First-principles data

With SOGGA, we obtain for YTiInGa (F-43m) (remark: not the ground state) a net magnetic moment μ of 0.24 μB per atom.
Calculations on MoN (P63/mmc) (at 1.5 GPa) with DFT (PBEsol) yield a mean atomic volume of 9.8 Å3/atom. In the lab, MoN (P63mc) at ambient pressure shows a volume of 10.01 Å³/atom (diffraction).
With r2SCAN+SOC, we obtain for Mg6La4AgAu (Fmm2) an E_f of -0.23 eV per atom.
With DFT (PBEsol), we obtain for NbCu3 (P4/mmm, No. 123) a B0 of 171 GPa.
Calculations on Tl2HgSiSe4 (I-42m, No. 121) (+3.6% shear strain between [110] and [001]) with DFT (r2SCAN) yield an energy relative to the unstrained structure of 0.925 meV atom⁻¹ and a shear stress of 0.303 GPa.
Calculations on Ca2VO4 (Fd-3m, No. 227) with PBEsol+DMFT yield a largest long-lived d-shell local moment in the paramagnetic state of 0.966 μ_B and a largest equal-time local magnetic moment of any d shell of 1.524 μ_B.
With DFT (PBEsol), we obtain for Cs2Rb2Au2AsP (Pm, No. 6) (remark: doubtful) an average electronic part of the relative permittivity of 7.219 and an isotropically averaged refractive index n(λ → ∞) of 2.687.
Calculations on NaCrTiS4 (Cm) (at 5 GPa) with DFT (r2SCAN) yield a frequency of the lowest Γ-point optical mode (negative values denote imaginary frequencies) of 57.98 cm-1.